DFT results

At the PBEsol level, a (10-10)-oriented surface of ZrN (P6_3/mmc) (11.0 Å thick) shows an E_vac − E_F of 3.43 eV. In experiments on ZrN (Fm-3m), the work function is 3.9 eV.

At the PBEsol level, CrB (Cmcm) shows a lattice constant a of 2.894 Å, a b of 7.773 Å, a unit-cell parameter c of 2.894 Å, a D_calc of 6.407 g/cc, a ⟨d_NN⟩ of 1.953 Å and a minimum interatomic distance of 1.767 Å. Experimentally, it has a = 2.969, b = 7.858, c = 2.932 Å (diffraction, on the paper's own axes) and a density of 6.17 g/cm³ (orthorhombic).

According to PBE, ZrTiNbN3 (Imm2) has a mean atomic volume of 10.9 Å3/atom.

At the HSE06 level, a (100)-oriented surface of In2GaSb3 (I-4m2) (9.2 Å thick) shows an ionization potential of 4.92 eV.